Simulation summary

formula & space group & system & functional & result & experiment \\
\hline
AlN6W3 & P63/mcm & (11-24) facet & r2SCAN & vacuum work function 5.8 eV & - \\
Al4Ni13Pd2Si & P4/m & - & r2SCAN & net spin moment 0.2 μ_B/atom & - \\
NiPtSi2 & Pmn21 & - & r2SCAN & heat of formation -0.6 eV atom⁻¹ & - \\
C9Hf3SbTlZr7 & P3m1 & - & r2SCAN & heat of formation -0.9 eV atom⁻¹ & - \\
Ag2HgGeS4 & I-42m & - & r2SCAN & heat of formation -0.3 eV atom⁻¹ & - \\
ordered In0.125Ga0.875Sb & F-43m & - & r2SCAN+rVV10 & volume per atom 29 Å3/atom & - \\
Ni7MnO8 & Fm-3m & - & r2SCANh & net spin moment 0.2 μ_B/atom & - \\
Rb3GdSc2O6 & I-42d & - & HSE06 & calculated minimum direct band gap 4.71 eV; calculated energy gap including spin-orbit interaction 4.65 eV & - \\
AgCuKNbSe4 & Ama2 & - & HSE06 & calculated minimum direct band gap 2.20 eV; calculated energy gap including spin-orbit interaction 2.16 eV & - \\
KNaTe & Pnma & - & r2SCAN+rVV10 & volume per atom 33 Å3/atom & volume = 33.78 Å³/atom (diffraction) \\
AlNi14Ti & P4/mmm & - & r2SCAN & heat of formation -0.2 eV atom⁻¹ & - \\
Mg3Mo7O24 & R3 & - & r2SCAN+U & volume per atom 18 Å3/atom & - \\
Br8C4Hf8Pd & P3m1 & (0001) facet & PBEsol & E_surf 0.1 J/m^2 & - \\
Nb6O & Pmma & (010) facet & r2SCAN & E_surf 2.2 J/m^2 & - \\
BiC6Hf8HgZn2 & P21/m & - & r2SCAN & heat of formation -0.8 eV atom⁻¹ & - \\
Na2Nb3O6 & P63/mcm & - & SCAN & volume per atom 12 Å3/atom & - \\
Sc2Ti11Mo8Pt3B24 & Pmmm & - & r2SCAN & energy above the convex hull of competing phases 30 meV/atom; total density of states (TDOS) at EF 0.29 per eV per atom & - \\
CoNbSi & Pnma & - & r2SCAN & heat of formation -0.7 eV atom⁻¹ & - \\
ordered Cd0.25Zn0.75S & Pmn21 & - & r2SCAN+rVV10 & net spin moment 0.0 μ_B/atom & - \\
Se2Si & P-3m1 & - & optB86b-vdW & heat of formation -0.3 eV atom⁻¹ & Se2Si (phase not stated): formation enthalpy = -177.6 kJ/mol (single crystal, 298.15 K, fluorine combustion calorimetry) \\
MnO6TeZn & P312 & - & r2SCAN & K0 152 GPa & - \\
Ir2La3Os4 & P-3m1 & (10-11) facet & r2SCAN+rVV10 & E_surf 1.8 J/m^2 & - \\
NV2Zn & Cmcm & (010) facet & PBEsol & vacuum work function 4.7 eV & - \\
La2SeTe4Ti & Pnma & - & r2SCAN+rVV10 & shear modulus 35 GPa; elastic modulus 88 GPa & - \\